Ba2CuTeO6 (C2/m); RPBE (remark: it relaxed far from the starting structure); site-resolved spin magnetic moment of Cu 0.54 Bohr magnetons
distorted inverse spinel lithium copper vanadate; revPBE+D3; site-resolved spin magnetic moment of Cu 0.59 Bohr magnetons [experimental value: ordered moment 0.31 μB (orthorhombically distorted inverse spinel, single crystal, for Cu, elastic neutron diffraction)]
chalcocyanite (copper sulphate); BEEF-vdW; site-resolved spin magnetic moment of Cu 0.58 Bohr magnetons [experimental value: ordered moment 1 μB (powder, for Cu, neutron diffraction)]
T′-neodymium copper oxide; rVV10 (remark: 4f moments left out); site-resolved spin magnetic moment of Cu 0.07 Bohr magnetons [experimental value: ordered moment 0.46 μB (for Cu, 80 K, neutron powder diffraction)]